formula; symmetry; case; functional; remark; result; experimental value
Sn4FeMn(100) slab; I422; film 12.9 angstroms in thickness; LDA; -; work function Φ 4.5 eV; -
ZnCdGe2As4; I-4; -; LDA; doubtful: it includes the strain energy of another functional's geometry; heat of formation -0.1 eV/atom; -
CoBaTe2O8; C2/m; -; PBEsol; -; cell volume per atom 16 Å³ per atom; -
Ir4TiSc3(110) slab; P4/mmm; film 10.9 angstroms in thickness; r2SCAN+SOC; -; work function Φ 4.2 eV; -
InCuY4; P21/m; -; r2SCAN; -; N(E) within ~0.4 eV of EF 0.870 states/eV per atom; -
MoSSe; P3m1; Re substituting for Mo (next to 3 S and 3 Se), 1 in 12; HSE06+D3(BJ); -; "calculated widest gap in the density of states around EF 0.439 eV; calculated HOMO-LUMO gap 0.000 eV; total magnetization of the cell 1 μ_B; largest local magnetic moment (spin contribution) 0.397 μ_B"; MoSSe (Janus 1H monolayer, P3m1): optical gap = 1.75 eV (monolayer, 77 K, photoluminescence)
YLaMg4; F-43m; hafnium at the yttrium position, sublattice concentration 1/8; PBEsol; -; ΔE_sub 1.5 eV; -
Cu2CdSnSTe3; Cm; Se substituting for Te (site 2 of 2), 1 in 12; r2SCAN; -; ΔE_sub -0.3 eV; -
Au2Nb3; I4/mmm; lead at the gold position, sublattice concentration 1/10; PBEsol; -; ΔE_sub 1.1 eV; -
SrCa2Te3; Immm; (010) surface, 16.1 Å film; LDA; -; E_vac − E_VBM 4.8 eV; -
HgMgSe2; P1; antimony at the mercury position (site 1 of 2), sublattice concentration 1/8; r2SCAN; -; ΔE_sub 1.3 eV; -
Cu2CaO3; Pmmn; -; PBEsol+U; -; N(E) within ~0.4 eV of EF 0.280 states/eV per atom; -
AlIn5N5As; P1; cadmium at the indium position (site 3 of 5), sublattice concentration 1/10; HSE06; -; N(E) within ~0.4 eV of EF 0.031 states/eV per atom; -
Pd2Y7S2(010) slab; Imm2; film 14.9 angstroms in thickness; r2SCAN; -; "mean NN distance 2.814 Å; film thickness measured between the outermost atomic centers 13.59 Å; min. internuclear distance 2.729 Å"; -
CuPt5Mg4; P4/mmm; -; PBEsol; -; "C33 167.5 GPa; C44 92.57 GPa; polycrystalline Poisson's ratio ν (Hill average) 0.323; longitudinal sound velocity vl (polycrystalline) 4.258 km s⁻¹; polycrystalline shear wave velocity 2.176 km s⁻¹; Debye temperature from elastic constants 295.0 K"; -
Pt2SSe3; -; neutral antisite sulfur on the platinum sublattice (next to 1 S and 5 Se) in a sheet, 24 atoms per supercell; r2SCAN; -; E_vac − E_VBM 5.5 eV; -
Zn3CdTe4; P1; -; r2SCAN; -; "cell parameter a 4.390 Å; b-axis lattice constant 7.623 Å; c-axis length 7.636 Å"; -
VPO4F; P-1; neutral P-on-V antisite (site 2 of 2), 28-atom cell; HSE06; -; "calculated HOMO-LUMO gap 0.781 eV; total magnetization of the cell 4 μ_B; largest local magnetic moment (spin contribution) 1.598 μ_B"; -
Co2Ge; Pnma; (100) surface, 9.9 Å film; HISS; -; net magnetic moment μ 1.1 μB per atom; -
Co4AgAl5; P4/mmm; Cu substituting for Ag, 1 in 4; PBEsol; doubtful; total magnetization of the cell 0.984 μ_B; -
Sc3Hf3Ti2N8; R-3m; -; r2SCAN; -; heat of formation -2.1 eV/atom; -
Ag3Te; Pm-3m; Pb substituting for Ag, 1 in 24; r2SCAN+SOC; doubtful: it includes the strain energy of another functional's geometry; ΔE_sub 0.3 eV; -
Ir2SrAs2; I4/mmm; silicon at the arsenic position, sublattice concentration 1/10; r2SCAN; -; "cell parameter a 4.060 Å; c-axis length 12.16 Å; average of the 4 shortest interatomic distances from the doping site 2.366 Å; atomic volume change ΔΩ/Ω0 -0.601 %"; -
B5N4As; I-4m2; -; HSE06; -; "cell parameter a 2.713 Å; c-axis length 19.32 Å; crystal density 4.320 g cm⁻³; mean NN distance 1.639 Å; average distance between As and its 4 nearest neighbours 1.929 Å"; -
Sc3Si; Pnma; -; r2SCAN; -; "cell parameter a 7.204 Å; b-axis lattice constant 8.483 Å; c-axis length 5.728 Å; crystal density 3.092 g cm⁻³; mean NN distance 2.732 Å; min. internuclear distance 2.725 Å"; -
Hf3ZrSe6Te2; Cm; sheet, 1 layer; PET-OMat-S (machine-learned potential); doubtful: it includes the strain energy of another functional's geometry; heat of formation -1.2 eV/atom; -
V2BaO6(010) slab; C2/m; film 7.5 angstroms in thickness; MS0; -; E_vac − E_VBM 6.9 eV; -
Zr2Pd2AlSb; I-42d; (110) surface, 11.0 Å film; HISS+SOC; -; E_vac − E_VBM 4.0 eV; -
AlInN2; Pmn21; neutral nitrogen vacancy (site 3 of 4), 32 atoms per supercell; r2SCAN; doubtful: the moment doesn't fit the electron count, so bands are partly filled on this k-mesh; "total magnetization of the cell 0.625 μ_B; largest local magnetic moment (spin contribution) 0.028 μ_B"; -
GaIn6Ca; P4/mmm; neutral indium vacancy (site 1 of 2), 32-atom supercell, referenced to the pure elements; SG4; doubtful: it includes the strain energy of another functional's geometry; formation energy 1.0 eV; -
AgLaF4; P4/mmm; -; r2SCAN; doubtful; directional harmonic mean hole mass ⟨1/mh*⟩⁻¹ 7.120 m0; -
SnGeTe2; Cm; (010) surface, 10.7 Å film; SevenNet-l3i5 (machine-learned potential); -; E_surf 0.3 J m⁻²; -